DFT results

Q: What does r2SCAN give for AgTa3O8 [P21/c, monoclinic]?
A: The shear modulus G is 53 GPa and the E is 142 GPa.

Task: estimate the PBEsol result for Ni2AlGe3 [P-4m2, tetragonal].
Answer: shear modulus G 50 GPa and E 133 GPa

Q: What does r2SCAN give for HfSi2O6 [P42/mnm]?
A: The shear modulus G is 158 GPa and the E is 396 GPa.

Task: estimate the r2SCAN result for nickel orthogermanate [Fd-3m, cubic].
Answer: shear modulus G 89 GPa and E 233 GPa

Task: estimate the r2SCAN result for Y3CBi [Cmcm, orthorhombic].
Answer: shear modulus G 45 GPa and E 112 GPa

Q: What does r2SCAN give for Th3Si2S [Immm, orthorhombic]?
A: The shear modulus G is 51 GPa and the E is 131 GPa.

Q: What does r2SCAN give for La6WO12 [R-3]?
A: The shear modulus G is 54 GPa and the E is 143 GPa.

Task: estimate the r2SCAN result for ThPd4 [P4/m, tetragonal].
Answer: shear modulus G 54 GPa and E 145 GPa

Q: What does r2SCAN give for TiCoNi2 [Amm2, orthorhombic]?
A: The shear modulus G is 99 GPa and the E is 254 GPa.

Task: estimate the r2SCAN result for Nd2MgTiO6 [P21/c].
Answer: shear modulus G 92 GPa and E 234 GPa

Q: What does r2SCAN give for CeNi2Al [P63/mmc, hexagonal]?
A: The shear modulus G is 43 GPa and the E is 114 GPa.

Task: estimate the r2SCAN result for Zr3N [R-3c, rhombohedral].
Answer: shear modulus G 69 GPa and E 179 GPa

Q: What does r2SCAN give for S4N4 [I-42m]?
A: The shear modulus G is 3 GPa and the E is 6 GPa.

Q: What does r2SCAN give for NiTeO4 [P21/c, monoclinic]?
A: The shear modulus G is 93 GPa and the E is 236 GPa.

Task: estimate the r2SCAN result for Te2SeO7 [Pmn21, orthorhombic].
Answer: shear modulus G 18 GPa and E 45 GPa

Task: estimate the r2SCAN result for Sc2Ni [Fd-3m, cubic].
Answer: shear modulus G 31 GPa and E 83 GPa

Task: estimate the r2SCAN result for Y3Si5ON9 [Pbcm, orthorhombic].
Answer: shear modulus G 118 GPa and E 291 GPa

Task: estimate the r2SCAN result for ZnNb3Se6 [P6322, hexagonal].
Answer: shear modulus G 39 GPa and E 99 GPa

Q: What does r2SCAN give for CsNa6Hg4 [P4/mmm, tetragonal]?
A: The shear modulus G is 5 GPa and the E is 13 GPa.

Q: What does r²SCAN+rVV10 give for RbHfF5 [P21/c]?
A: The shear modulus G is 18 GPa and the E is 49 GPa.

Task: estimate the r2SCAN result for Lu3Co2Ge7 [Cmmm, orthorhombic].
Answer: shear modulus G 47 GPa and E 122 GPa

Task: estimate the r2SCAN result for Sc6Sb5Te [P4/mmm].
Answer: shear modulus G 42 GPa and E 105 GPa

Q: What does r2SCAN give for BaSr2OsO6(O2) [P2/m, monoclinic]?
A: The shear modulus G is 45 GPa and the E is 115 GPa.

Task: estimate the r²SCAN+rVV10 result for Zr5Ge2Bi2 [Cmce, orthorhombic].
Answer: shear modulus G 33 GPa and E 90 GPa

Q: What does r²SCAN+rVV10 give for ThSbTe [P4/nmm]?
A: The shear modulus G is 36 GPa and the E is 94 GPa.

Q: What does r²SCAN+rVV10 give for ZnAl2GeN4 [I-42m, tetragonal]?
A: The shear modulus G is 116 GPa and the E is 293 GPa.

Task: estimate the r2SCAN result for IrCu3 [R-3m, rhombohedral].
Answer: shear modulus G 86 GPa and E 227 GPa

Task: estimate the r²SCAN+U result for LuWO4 [P-1, triclinic].
Answer: shear modulus G 67 GPa and E 177 GPa

Task: estimate the r²SCAN+rVV10 result for C40 tantalum disilicide [P6422, hexagonal].
Answer: shear modulus G 160 GPa and E 378 GPa
When it is measured, the shear modulus is 151 GPa (295 K, resonant ultrasound spectroscopy) and the Young's modulus is 337 GPa (293 K).

Q: What does r²SCAN+rVV10 give for InSiTe [R-3m, rhombohedral]?
A: The shear modulus G is 21 GPa and the E is 51 GPa.

Q: What does r2SCAN give for La3TlC [Pm-3m]?
A: The shear modulus G is 39 GPa and the E is 96 GPa.

Task: estimate the r2SCAN result for B2 YRh.
Answer: shear modulus G 36 GPa and E 99 GPa